* TlAlPAs (space group P3m1): PBEsol volume 24.8 Å³/atom
* hexagonal CeNi<sub>5</sub> (space group P6/mmm, #191), at 12 GPa, initial structure Imm2: PBEsol density 9.702 g/cm³, mean distance to the nearest neighbour 2.418 Å, shortest distance from Ni to another atom 2.354 Å; vs observed: CeNi5 (CaCu5 type, P6/mmm) at ambient pressure: density 8.75 g/cm³ (X-ray density from lattice constants)
* tetragonal ordered Hf<sub>0.5</sub>Zr<sub>0.5</sub>O<sub>2</sub> (space group P-4m2, #115), uniaxially strained by -0.8% along [110]: r2SCAN mean electron effective mass 0.93 m_e
* cubic CaMgFeH<sub>6</sub> (space group F-43m, #216), ε<sub>biax</sub> = -1.5% in the (110) plane: PBEsol density 2.914 g/cm³, mean distance to the nearest neighbour 1.740 Å, shortest distance from Ca to its first shell of neighbours 2.317 Å, longest distance from Ca to its first shell of neighbours 2.372 Å, strain normal to the (110) plane 0.891 %
* GaAl2As3 (space group Imm2), at 4.5 GPa: LDA (remark: doubtful) mean electron effective mass 0.31 m_e
* rhombohedral ordered AlAs<sub>0.5</sub>Sb<sub>0.5</sub> (space group R3m, #160): PBEsol lattice constant a 4.182 Å, lattice constant c 20.54 Å, density 4.014 g/cm³, mean distance to the nearest neighbour 2.514 Å
* Mg2Co3Ni3C2 (space group P-4m2): LDA (remark: doubtful: it includes the strain energy of another functional's geometry) formation energy -0.16 eV/atom
* w-boron nitride (space group P6<sub>3</sub>mc, #186): PBEsol (remark: without LO-TO splitting) highest zone-center phonon frequency 1117 cm-1; vs observed: BN (hexagonal, AA' stacking, P63/mmc): highest zone-centre phonon 1367 cm⁻¹ (infrared spectroscopy)
* orthorhombic magnesium silicon arsenide (MgSiAs<sub>2</sub>) (space group Pna2<sub>1</sub>, #33): MACE-MPA-0 (machine-learned potential) volume 24.3 Å³/atom
* trigonal Ge<sub>11</sub>C (space group P3m1, #156): r2SCAN lattice constant a 3.908 Å, lattice constant c 19.14 Å, density 5.320 g/cm³, mean distance to the nearest neighbour 2.338 Å, shortest distance from C to its first shell of neighbours 1.988 Å, longest distance from C to its first shell of neighbours 1.988 Å
* hexagonal ordered Ba<sub>0.5</sub>Sr<sub>0.5</sub>ZrS<sub>3</sub> (space group P-6m2, #187), at a pressure of 0.5 GPa: PBE change in volume -1.155 %
* orthorhombic VTa<sub>2</sub>NbS<sub>8</sub> (space group Pmmm, #47), ε<sub>biax</sub> = -3% in the (001) plane: PET-OMat-S (machine-learned potential) volume 19.0 Å³/atom